With DFT (PBEsol), we obtain for hexagonal close-packed Ta a density of states within about 0.2 eV of the Fermi level of 1.244 states/eV per atom, a mean Fermi velocity of 5.010 10⁵ m/s and an energy relative to the Pm-3n structure of 251.3 meV/atom.

With DFT-LDA, we obtain for cubic RhPtMnHf (F-43m) a magnetic moment of 1.09 μB/atom.

With rev-vdW-DF2, we obtain for monoclinic LiH2I (P21/m) (ε_biax = +0.75% in the (001) plane) a volume of 20.2 Å³/atom.

With r2SCAN meta-GGA, we obtain for tetragonal B7NP6 (I-4m2) an electron effective mass of 0.34 m_e.

Calculations on Co2Ru4Ni6Cu3 (C2/m) (-0.75% uniaxial strain along [010]) with DFT (PBEsol) yield a calculated band gap of 0.00 eV.

Calculations on trigonal Sn3Mn2La9 (P-3m1) with DFT (PBEsol) yield a density of states within about 0.4 eV of the Fermi level of 0.762 states/eV per atom.

Calculations on tetragonal zircon BiVO4 (I41/amd) (+1.6% biaxial strain in the (100) plane) with MACE-MPA-0 (machine-learned potential) yield a volume of 15.1 Å³/atom. Experimentally, unstrained BiVO4 (I41/amd) has a volume of 14.63 Å³/atom (diffraction).

With rVV10, we obtain for triclinic C15H10O2 (P-1) (at 3 GPa) a hole mass (harmonic mean over directions) of 1.479 m_e.

Calculations on cubic Zn3CoLa (Pm-3m) with AM05 yield a density of states within about 0.2 eV of the Fermi level of 0.810 states/eV per atom and a largest spin moment on one atom of 0.000 μB.

Calculations on monoclinic RbAsI4O12 (C2) with r2SCAN meta-GGA (remark: doubtful) yield a hole mass (harmonic mean over directions) of 5.558 m_e.

Calculations on rhombohedral SnSi7C2Ge6 (R3m) with PET-OMat-S (machine-learned potential) yield a volume of 19.7 Å³/atom.

With rSCAN, we obtain for rhombohedral Mo2Ti3C2N3 (R3m) (at 16 GPa) a density of states within about 0.2 eV of the Fermi level of 0.397 states/eV per atom.

Calculations on monoclinic PbSi4O9 (C2) with MACE-MPA-0 (machine-learned potential) yield a volume of 11.5 Å³/atom.

With r2SCAN meta-GGA, we obtain for cubic Cu16AuAg3Hf4 (P-43m) (at 3 GPa) a lattice constant a of 6.856 Å, a density of 11.60 g/cm³, a mean distance to the nearest neighbour of 2.556 Å, a shortest distance from Cu to its first shell of neighbours of 2.416 Å, a longest distance from Cu to its first shell of neighbours of 2.440 Å and a change in volume of -1.758 %.

Calculations on LaZr2Ru2 (I4/mmm) with r²SCAN+rVV10 (remark: doubtful: it includes the strain energy of another functional's geometry) yield a formation energy of -0.34 eV/atom.

With r2SCAN meta-GGA, we obtain for orthorhombic GaIn3P2As2 (Cmm2) a volume of 25.6 Å³/atom.